## KGd(CO3)2 (R-3)
an estimate of Ce³⁺'s light (PBEsol ΔSCF and a learned potential's force constants) results
estimated ΔE_Stokes(Ce³⁺): 0.30 eV
estimated FWHM of each of the two Ce³⁺ emission bands at 300 K: 232 meV

## Mn2TaWN4 (Pmmn)
r2SCAN results
theoretical electronic band gap: 0.0 eV

## Ru2ThP2 (Pnma, orthorhombic)
r2SCAN results
density: 10.03 g/cm^3
energy relative to the most stable decomposition products: -32 meV per atom
atomisation energy per atom: 6.20 eV atom⁻¹

## La2RaO4 (Pnma, orthorhombic)
r2SCAN results
average volume per atom: 19 A^3/atom

## ScHf2Ti6N9 (R-3m), (01-18) surface
r2SCAN results
surface formation energy: 2.0 J/m²

## Al2SrBaGe2N6(110) surface (Pmc21, orthorhombic), against: GaN
HSE06, as a correction to r²SCAN results
remark: about 0.9 eV more on a face of like energy
ionization energy I from DFT-HSE06: 3.10 eV
electron affinity (EA) from the HSE06 hybrid functional: -0.23 eV

## Cr2Ba3O8 (C2, monoclinic)
r²SCAN+U results
density: 5.24 g/cm^3
energy relative to the most stable decomposition products: -34 meV per atom
observed: Cr2Ba3O8 (hexagonal, R-3m): density = 5.25 g/cm³ (298 K)

## Mg3CdS4 (Cmmm)
r²SCAN+rVV10 results
enthalpy of formation: -1.4 eV atom⁻¹